crystal	space group	system	method	remark	result	lab value
intermetallic Nb₅Fe	P4/mmm	+1.6% biaxial strain parallel to (001)	PBEsol+SOC	-	electronic density of states near the Fermi level (within about 0.2 eV) 1.033 states/eV per atom; largest local spin magnetic moment μ_spin 1.334 Bohr magnetons; largest absolute orbital contribution to an atom's magnetic moment 0.040 Bohr magnetons	-
LaPt3Cu2	P6/mmm	-	SG4	-	electronic density of states near the Fermi level (within about 0.2 eV) 0.497 states/eV per atom	-
gold gallium boride Au₃Ga₂B	Pmm2	-	r2SCAN-L	-	electronic density of states near the Fermi level (within about 0.2 eV) 0.342 states/eV per atom	-
rhombohedral LaFeO₃	-	-1.2% biaxial strain parallel to (0001)	r2SCAN+rVV10	-	electronic density of states near the Fermi level (within about 0.2 eV) 0.275 states/eV per atom; electron spin polarization in an energy window around E_F -23.20 %; largest local spin magnetic moment μ_spin 3.863 Bohr magnetons; strain-induced change in total energy 3.141 meV/atom; direction-averaged in-plane stress σ_ip (positive for tension) -3.175 GPa	unstrained LaFeO3 (Pnma): ordered moment = 4 μB (for Fe, 290 K, neutron powder diffraction)
chromium aluminum silicide Cr₆AlSi	P4/mmm	-	r2SCAN+SOC	doubtful	electronic density of states near the Fermi level (within about 0.2 eV) 0.513 states/eV per atom; largest local spin magnetic moment μ_spin 2.597 Bohr magnetons; largest absolute orbital contribution to an atom's magnetic moment 0.012 Bohr magnetons	-
Rh3Ir	Pm-3m	-	GW (G₀W₀@PBEsol)	-	electronic density of states near the Fermi level (within about 0.2 eV) 1.215 states/eV per atom; average band velocity magnitude at E_F 5.005 10⁵ m/s	-
intermetallic ScIrGa₂	Cmcm	pressurized to 3 GPa	r2SCAN+SOC	-	electronic density of states near the Fermi level (within about 0.2 eV) 0.526 states/eV per atom	-
zirconium nickel germanide Zr₂NiGe	P2₁/m	-	r2SCAN+rVV10	-	electronic density of states near the Fermi level (within about 0.2 eV) 0.831 states/eV per atom	-
yttrium nickel silicide YNi₂Si₂	I4/mmm	+1% biaxial strain parallel to (110)	GGA-PBEsol	-	electronic density of states near the Fermi level (within about 0.2 eV) 0.642 states/eV per atom; strain-induced change in total energy 2.330 meV/atom; direction-averaged in-plane stress σ_ip (positive for tension) 2.396 GPa	-
MoSi2C3	P3m1	-	HSEsol	-	electronic density of states near the Fermi level (within about 0.2 eV) 0.169 states/eV per atom	-
NbNi2	Immm	+3.6% biaxial strain in the (001) plane, other dimensions held	LDA+SOC	-	electronic density of states near the Fermi level (within about 0.2 eV) 0.781 states/eV per atom; average band velocity magnitude at E_F 3.367 10⁵ m/s	-
Ga2 Se2 Te1	R3̄m	-0.5% biaxial strain parallel to (0001)	HSE	-	electronic density of states near the Fermi level (within about 0.2 eV) 0.197 states/eV per atom	-
intermetallic ScMo₅	C2/m	-	r2SCAN+SOC	-	electronic density of states near the Fermi level (within about 0.2 eV) 0.656 states/eV per atom	-
copper oxide CuO	P4₂/mmc	-	vdW-DF3-opt2	-	electronic density of states near the Fermi level (within about 0.2 eV) 0.558 states/eV per atom; average band velocity magnitude at E_F 2.948 10⁵ m/s	-
quaternary Heusler MnCoNiSn	F4̄3m	-0.5% biaxial strain parallel to (001)	HISS	-	electronic density of states near the Fermi level (within about 0.2 eV) 0.168 states/eV per atom; electron spin polarization in an energy window around E_F 35.19 %; largest local spin magnetic moment μ_spin 4.250 Bohr magnetons; strain-induced change in total energy 0.238 meV/atom; direction-averaged in-plane stress σ_ip (positive for tension) -0.726 GPa	-
intermetallic RuAuSn₄	P4/mmm	-	GAM	-	electronic density of states near the Fermi level (within about 0.2 eV) 0.488 states/eV per atom	-